Computed values

| compound | space group | system | measured | functional | volume [Å³ per atom] |
|---|---|---|---|---|---|
| In3S4 | Fd-3m | biaxial ε∥ = -2%, (001) plane | unstrained In3S4 (Fd-3m): volume = 22.02 Å³/atom (diffraction) | r2SCAN meta-GGA | 23.8 |
| Al5PdTb | P4/mmm | - | - | DFT (PBEsol) | 17.8 |